First-principles data

PBEsol, at 300 K with vibrations predicts that SmHfN₂ (No. 166) has a volume at 300 K with vibrations by PBEsol of 13.34 Å³ per atom.
PBEsol, at 300 K with vibrations predicts that B20 cobalt monosilicide (No. 198) has a volume at 300 K with vibrations by PBEsol of 10.66 Å³ per atom.
PBEsol, at 300 K with vibrations gives Rh₂Te₃ (No. 148) a volume at 300 K with vibrations by PBEsol of 22.53 Å³ per atom.
PBEsol, at 300 K with vibrations gives Sr₂PmAlO₅ (No. 99) a volume at 300 K with vibrations by PBEsol of 13.48 Å³ per atom.
PBEsol, at 300 K with vibrations gives TmCd3 (Cmcm) a volume at 300 K with vibrations by PBEsol of 22.28 Å³ per atom. In experiments on it, the volume is 22.60 Å³/atom (diffraction).
PBEsol, at 300 K with vibrations predicts that TaPdPt₂ (No. 59) has a volume at 300 K with vibrations by PBEsol of 15.31 Å³ per atom.
PBEsol, at 300 K with vibrations gives ZrNb₂GeC₂ (No. 194) a volume at 300 K with vibrations by PBEsol of 13.70 Å³ per atom.
PBEsol, at 300 K with vibrations predicts that NbP₄ (No. 15) has a volume at 300 K with vibrations by PBEsol of 17.12 Å³ per atom.
PBEsol, at 300 K with vibrations gives beryllium monosulfide (No. 223) a volume at 300 K with vibrations by PBEsol of 17.87 Å³ per atom.
PBEsol, at 300 K with vibrations predicts that NaTlBi₂ (No. 123) has a volume at 300 K with vibrations by PBEsol of 29.75 Å³ per atom.
PBEsol, at 300 K with vibrations predicts that LiCu2Zn2Ga (P-3m1) has a volume at 300 K with vibrations by PBEsol of 12.90 Å³ per atom.
PBEsol, at 300 K with vibrations predicts that Mg₄Rh₇P₆ (No. 229) has a volume at 300 K with vibrations by PBEsol of 14.17 Å³ per atom. In experiments on Mg4Rh7P6 (Im-3m), the volume is 14.18 Å³/atom (diffraction).